Computed values

compound  space group  case  experimental value  functional  remark  result
NaTlAu2Te2  P-3m1  -  -  GGA-PBEsol  -  atomic volume 27.3 Å3/atom
Ca2CoO3  No. 164  fixed Ca2MnO3 cell  -  r²SCAN  -  largest on-site spin moment 2.666 μ_B
TaNbSi3C5  P3m1  at 4.5 GPa  -  GGA-PBEsol  doubtful: the average over energy may be far from the value at the Fermi level itself, and can even change the other way  DOS near E_F (about ±0.2 eV) 0.355 states/eV per atom
YCu4Ag  F-43m  on the lattice of YPd4Ag  -  optB86b-vdW  -  DOS near E_F (about ±0.2 eV) 0.661 states/eV per atom
GaAl5Sb5As  No. 8  -  -  rVV10  -  calculated band gap 0.59 eV
LuZr4  No. 87  -  -  PET-OMat-S (machine-learned potential)  -  G_H 24.86 GPa; Hill Young's modulus E_H 66.97 GPa; elastic modulus C11 102.1 GPa; elastic modulus C12 52.17 GPa; elastic modulus C13 62.76 GPa; elastic modulus C33 96.01 GPa
tetragonal perovskite KNbO3  -  -  volume = 12.98 Å³/atom (diffraction)  HSE  -  atomic volume 13.0 Å3/atom
AgF2  No. 14  biaxially strained by +0.5% in the (001) plane  -  GGA-PBEsol  -  DOS near E_F (about ±0.2 eV) 0.441 states/eV per atom; strain energy per atom 0.062 meV per atom; mean biaxial stress (tension positive) 0.130 GPa
VW  No. 166  4/4 superlattice  -  HSE  -  DOS near E_F (about ±0.4 eV) 0.685 states/eV per atom
ZrNi2Si2  No. 139  -  volume = 13.61 Å³/atom (diffraction)  OFR2  -  atomic volume 13.4 Å3/atom
NaBiHf2O6  No. 44  uniaxial [001] strain of +1%  -  GGA-PBEsol  without LO-TO splitting  highest Γ-point phonon frequency 783 cm⁻¹
LaYGaGe  No. 38  -  -  HSE  -  DOS near E_F (about ±0.2 eV) 0.633 states/eV per atom; average band velocity magnitude at E_F 3.429 10⁵ m/s; G_H 46.87 GPa; Hill Young's modulus E_H 114.4 GPa; VRH Poisson's ratio 0.220; longitudinal sound velocity v_l (polycrystalline) 4.654 km/s
ordered MgS0.25Te0.75  No. 31  -  -  GGA-PBEsol  -  average high-frequency dielectric constant 5.377; long-wavelength index of refraction (isotropic average) 2.319
C54-TiSi2  -  biaxially strained by -1% in the (010) plane  -  HSE  -  DOS near E_F (about ±0.2 eV) 0.279 states/eV per atom
MgScCu2  No. 123  -  -  vdW-DF3-opt2  -  atomic volume 16.1 Å3/atom
ZrS3  No. 11  uniaxial [010] strain of -1.5%  unstrained ZrS3 (P21/m): highest zone-centre phonon = 525 cm⁻¹ (Raman)  HSE06+D3(BJ)  without LO-TO splitting  highest Γ-point phonon frequency 555 cm⁻¹
2H-Ag  -  -  -  r²SCAN+SOC  -  DOS near E_F (about ±0.4 eV) 0.273 states/eV per atom
HfPSe  No. 71  -  -  r²SCAN  -  E_f -1.24 eV atom⁻¹
L12 Pt3Ag  No. 221  uniaxial [001] strain of -1.6%  -  v2-sregTM  -  average band velocity magnitude at E_F 4.261 10⁵ m/s
MgPbSi2Sb4  I-4  on the lattice of MgCdSi2Sb4  -  HSE  -  DOS near E_F (about ±0.2 eV) 0.232 states/eV per atom
Mn5Fe  No. 65  -  -  r²SCAN  doubtful; without LO-TO splitting  highest Γ-point phonon frequency 308 cm⁻¹
V5Ni  No. 10  biaxially strained by +1.5% in the (001) plane  -  r²SCAN+rVV10  -  atomic volume 12.8 Å3/atom
Zr2TaSiC4  No. 156  biaxially strained by +1.5% in the (11-20) plane  -  MACE-MPA-0 (machine-learned potential)  -  strain energy per atom 4.541 meV per atom; mean biaxial stress (tension positive) 3.445 GPa
Eu4SSe2Te  No. 65  -  -  r²SCAN+SOC  -  DOS near E_F (about ±0.2 eV) 1.389 states/eV per atom; largest on-site spin moment 6.504 μ_B; maximum absolute site-resolved orbital moment m_orb 0.238 μ_B